PBEsol run on hexagonal lanthanum oxide (space group P-3m1, trigonal), sheared by +1.2% between the [0001] and [11-20] axes (remark: without LO-TO splitting) finished: highest zone-center phonon frequency = 439 cm⁻¹ [experiment: unstrained La2O3 (P-3m1): highest zone-centre phonon 408 cm⁻¹ (single crystal, Raman spectroscopy)]